GGA-PBEsol run on CNb2Sb (P6_3/mmc), with the lattice vectors of Hf2CSb (remark: without LO-TO splitting) finished: ω_max(Γ) = 571 cm⁻¹
PET-OMAD-S (machine-learned potential) run on barium magnesium cadmium germanide (Ba2MgCd3Ge4) (C222), +0.5% (001) biaxial strain (remark: without LO-TO splitting) finished: ω_max(Γ) = 231 cm⁻¹
GGA-PBEsol run on VRh2Ni (P4/mmm) (remark: without LO-TO splitting) finished: ω_max(Γ) = 258 cm⁻¹
GGA-PBEsol run on Be5Hg3S5Se3 (P3m1) (remark: without LO-TO splitting) finished: ω_max(Γ) = 622 cm⁻¹
r²SCAN run on Cu2HgSe2Te2Zr (Fmm2), +1% (100) biaxial strain (remark: without LO-TO splitting) finished: ω_max(Γ) = 251 cm⁻¹
GGA-PBEsol run on Ca-Au-Bi compound Ca2AuBi (Fm-3m), -2.25% (001) biaxial strain (remark: without LO-TO splitting) finished: ω_max(Γ) = 188 cm⁻¹
HSE run on platinum antimonide (PtSb2) (Fm-3m) (remark: without LO-TO splitting) finished: ω_max(Γ) = 132 cm⁻¹ [expt.: PtSb2 (Pa-3): highest zone-centre phonon = 202 cm⁻¹ (single crystal, 295 K, far-infrared reflectivity)]
r²SCAN run on Cs3FO4Se (P-43m) (remark: doubtful: two programs disagree under PBEsol; without LO-TO splitting) finished: ω_max(Γ) = 849 cm⁻¹
r²SCAN run on V-Ni compound V2Ni (P-3m1) (remark: without LO-TO splitting) finished: ω_max(Γ) = 289 cm⁻¹
GGA-PBEsol run on Cu2GeHgS2Te2 (Fmm2), +0.8% (010) biaxial strain (remark: without LO-TO splitting) finished: ω_max(Γ) = 298 cm⁻¹
DFT-LDA run on GeS2 (I-42d), -1.5% (001) biaxial strain (remark: doubtful: it relaxed to a cell whose proportions differ from the given one's by over 8%; without LO-TO splitting) finished: ω_max(Γ) = 402 cm⁻¹
PET-OMat-S (machine-learned potential) run on B4BiP2Sb (P-4m2) (remark: without LO-TO splitting) finished: ω_max(Γ) = 675 cm⁻¹
GGA-PBEsol run on Sr-Zr-Au compound SrZrAu2 (P4/mmm), with the lattice vectors of SrZrPd2 (remark: without LO-TO splitting) finished: ω_max(Γ) = 175 cm⁻¹
GGA-PBEsol run on Al3P2As (Imm2) (remark: without LO-TO splitting) finished: ω_max(Γ) = 431 cm⁻¹
DFT-LDA run on Br2Li5N (Immm) (remark: without LO-TO splitting) finished: ω_max(Γ) = 697 cm⁻¹
GGA-PBEsol run on Ra3SrO4 (Cmmm) (remark: without LO-TO splitting) finished: ω_max(Γ) = 400 cm⁻¹
r²SCAN run on Mn-Co-Pb compound MnCo2Pb3 (Cmmm) (remark: without LO-TO splitting) finished: ω_max(Γ) = 216 cm⁻¹
HSE run on full-Heusler Co2MnSb (remark: without LO-TO splitting) finished: ω_max(Γ) = 237 cm⁻¹
GGA-PBEsol run on BrCoO6Sr (P312) (remark: without LO-TO splitting) finished: ω_max(Γ) = 694 cm⁻¹
SevenNet-0+D3(BJ) (machine-learned potential) run on tin oxide (SnO2) (I4/m) (remark: without LO-TO splitting) finished: ω_max(Γ) = 649 cm⁻¹ [expt.: SnO2 (rutile, P42/mnm): highest zone-centre phonon = 782 cm⁻¹ (single crystal, B2g)]
GGA-PBEsol run on FrLiMgSeTe (C222_1) (remark: without LO-TO splitting) finished: ω_max(Γ) = 373 cm⁻¹
HSEsol run on BaAuSn (P63/mmc) (remark: without LO-TO splitting) finished: ω_max(Γ) = 156 cm⁻¹
r²SCAN run on CoNiO2Te2 (P4mm), ε_biax = +2.4% in the (001) plane, all other strains zero (remark: doubtful; without LO-TO splitting) finished: ω_max(Γ) = 499 cm⁻¹
HISS run on magnesium silver gallium telluride (Mg2AgGaTe4) (I-42m) (remark: without LO-TO splitting) finished: ω_max(Γ) = 263 cm⁻¹
GGA-PBEsol run on molybdenum tantalum aluminum carbide (MoTaAlC) (P-6m2) (remark: without LO-TO splitting) finished: ω_max(Γ) = 671 cm⁻¹
GAM run on AlAs3Ga4Sb2 (R3m), +2.4% (10-10) biaxial strain (remark: doubtful: differences from other cells or methods may come from unequal k-meshes, smearings or other settings; without LO-TO splitting) finished: ω_max(Γ) = 312 cm⁻¹
DFT-LDA run on barium iridium telluride (BaIrTe) (P-6m2) (remark: without LO-TO splitting) finished: ω_max(Γ) = 202 cm⁻¹
GGA-PBEsol run on silver gold telluride (Ag3AuTe2) (R32) (remark: without LO-TO splitting) finished: ω_max(Γ) = 199 cm⁻¹
GGA-PBEsol run on As3B3GaSb (Cm) (remark: without LO-TO splitting) finished: ω_max(Γ) = 630 cm⁻¹
SevenNet-0 (machine-learned potential) run on Sc-Zn-Sn compound Sc3Zn2Sn (P4/mmm) (remark: without LO-TO splitting) finished: ω_max(Γ) = 178 cm⁻¹
r²SCAN+D4 run on CsLiO4S (F-43m), with the lattice vectors of CsLiSeO4 (remark: without LO-TO splitting) finished: ω_max(Γ) = 1081 cm⁻¹
GGA-PBEsol run on La-Hf-Rh compound LaHfRh2 (P4/mmm) (remark: without LO-TO splitting) finished: ω_max(Γ) = 169 cm⁻¹